Simulation summary

1. rock-salt vanadium monoxide: AM05 density of states N(E) averaged over approximately EF ± 0.4 eV 0.743 states/eV per atom, maximum local spin moment 1.646 Bohr magnetons
2. Al4TaC4 [#164]: RPBE density of states N(E) averaged over approximately EF ± 0.4 eV 0.112 states/eV per atom
3. manganese ditelluride (MnTe2) [#205], using the RuTe2 cell parameters: DFT-PBEsol density of states N(E) averaged over approximately EF ± 0.4 eV 0.920 states/eV per atom, spin polarisation near the Fermi level -35.80 %, maximum local spin moment 2.835 Bohr magnetons; vs measured: unstrained MnTe2 (Pa-3): ordered moment = 4.28 μB (for Mn, at 4 K)
4. Ta5Hf3C8 [#166], using the Ta5Nb3C8 cell parameters: rev-vdW-DF2 density of states N(E) averaged over approximately EF ± 0.4 eV 0.256 states/eV per atom